formula  space group  case  method  remark  result  expt.
Pd2Al  Cmmm  interstitial H  r²SCAN  -  E_b of one added H atom -0.07 eV; effective volume of one added hydrogen atom 2.8 Å3; change in total magnetic moment of the cell on adding one H atom 0.00 μB  -
(001)-oriented stannite Cu2HgGeTe4 surface  -  sites: 1  RPA, on RPBE's structures  -  ΔE_H* (RPA) 1.40 eV  -
gamma-Fe2WO6  -  -  r2SCAN+U  -  V/N 10.6 Å³ per atom  volume = 10.59 Å³/atom (diffraction)
chalcopyrite LiInTe2  I-42d  (110) surface  RPBE  on (110), next to In and Te  RPBE activation energy for H2 dissociation from the gas phase 1.40 eV; E_TS for H2 dissociation in RPBE 1.40 eV; RPBE dissociative adsorption energy of H2 (adjacent fragments) 1.17 eV  -
Tb2PtCu  Pmc2_1  -  r²SCAN  -  shear modulus of elasticity 30 GPa; Young's modulus (Y) 81 GPa  -
La2NiBi4  P-4m2  -  r²SCAN  -  E_form -0.74 eV atom⁻¹  -
ordered BeGeSb0.5P1.5  C2  -  r²SCAN  -  bulk modulus 80 GPa  -
(10-12)-oriented CaAs2O6 surface  P-31m  -  r²SCAN  -  surface energy σ 0.95 J/m2  -
(102)-oriented Ca3SnSe4 surface  Pmmm  -  r2SCAN+rVV10  -  E_vac − E_VBM 3.92 eV  -
Th2Au3  P4/mbm  -  r²SCAN  -  calculated VBM–CBM gap 0.00 eV  -
ScCuGe  P6_3mc  -  r²SCAN  -  V/N 16.3 Å³ per atom  -
InZr6N4  Cmcm  -  r²SCAN  -  bulk modulus 182 GPa  -
Ba3PbSn12O16  P-6  -  HSE06 with spin-orbit coupling  -  energy gap E_g from the HSE06 hybrid functional with spin–orbit interaction 2.33 eV; HSE06 spin-splitting energy ΔE at the VBM 0.000 meV; linear-in-k spin-splitting parameter of the valence band edge from HSE06 0.01 eV Å; Rashba-like share of the spin pattern at the top of the valence band (HSE06 hybrid functional) 0.00 %; CB-edge spin splitting Δ_c from HSE06 0.000 meV; CBM k-linear spin-splitting strength (HSE06+SOC) 0.00 eV Å  -
Eu2Y  I4/mmm  -  r2SCAN+rVV10  -  net spin moment 0.00 μ_B/atom  -
Ca2Pd4Ga3  Cmce  -  r²SCAN  -  V/N 17.9 Å³ per atom  -
(101)-oriented ScMn2Al5 surface  I4/mmm  -  r²SCAN  -  surface energy σ 1.64 J/m2  -
Tl2Ba3O6  I4/mmm  -  r²SCAN  -  V/N 18.4 Å³ per atom  -
ordered BeSnAs1.5P0.5  C2  -  r2SCAN+rVV10, averaged at 300 K  -  direction-averaged hole mass 0.34 m0  -
Tl2HfO3  P2_1/m  O_{i} defect  the study of a defect in HSE06 (with r2SCAN+rVV10's lattice and size correction)  -  HSE06 donor ionization energy 1.50 eV; defect acceptor charge transition level (CTL) relative to E_V from the HSE06 hybrid functional 1.34 eV; deepest defect level from the nearest band edge (HSE06) 0.69 eV  -
CuCdAlS3  Cm  As_{S} defect  the study of a defect (r2SCAN, against HSE06's band edges)  -  defect formation energy at mid-gap under the most favorable growth conditions 0.85 eV  -
Cu2ZnSnS4  I-4  -  r²SCAN  -  optical dielectric constant calculated with r2SCAN 9.28  electronic permittivity = 7.2 (room-temperature ellipsometry)
Hf6Al2N  Fm-3m  dilute solid solution of chromium  r²SCAN  -  solution enthalpy ΔH_sol of chromium 0.38 eV; enthalpy of solution of Cr at saturation 0.38 eV; lattice volume change per dissolved chromium atom 0.7 Å3  -
Ag2HgSiTe2Se2  C2  Vac_{Te}× defect  r2SCAN+rVV10  -  change in net spin moment caused by a single vacancy 0.00 μB  -
MgB2O4  C2/c  -  HSE06 (on a learned potential's structures, which DFT didn't relax again where its forces were small, with any size correction from that potential's own relaxations, and in HSE06's lattice)  here with no correction for the supercell's size  O vacancy migration barrier along the lowest-energy path (HSE06) 1.38 eV  -
CuNb8Mo3O30(O2)  P1  -  r²SCAN  -  bulk modulus 109 GPa  -
Pb31SnSe32  Pm-3m  -  r2SCAN+rVV10  -  mass density 8.12 g/cm^3; energy above the convex hull of competing phases 2 meV per atom; E_coh 3.55 eV atom⁻¹  -
Y2BiO2  I4/mmm  -  r²SCAN  -  E_surf for the lowest-energy termination of the most easily formed face 0.85 J/m2; work function of the most stable termination of the lowest-energy surface 3.41 eV  -
HfTaN3  Pnma  -  r²SCAN  -  mass density 12.62 g/cm^3; energy above the convex hull of competing phases 68 meV per atom; E_coh 7.22 eV atom⁻¹  -
PbHfO3  Pbam  -  HSE  -  clamped-ion dielectric permittivity ε(∞) 5.14; lowest optical phonon frequency at Γ 27 1/cm; maximum zone-center phonon frequency with LO-TO splitting 805 1/cm  -
Lu2Co12P7  P-6  -  r²SCAN  -  mass density 8.70 g/cm^3; energy above the convex hull of competing phases 1 meV per atom; E_coh 4.95 eV atom⁻¹; electronic DOS g(E_F) 0.37 per eV per atom  -
La3BiTe2  Cmmm  -  r2SCAN+rVV10  100% if the elements aren't told apart  surface area fraction of the dominant form on the equilibrium crystal shape 34 %  -
KSrCeBiO6  P-1  -  r²SCAN  -  E_form -2.40 eV atom⁻¹  -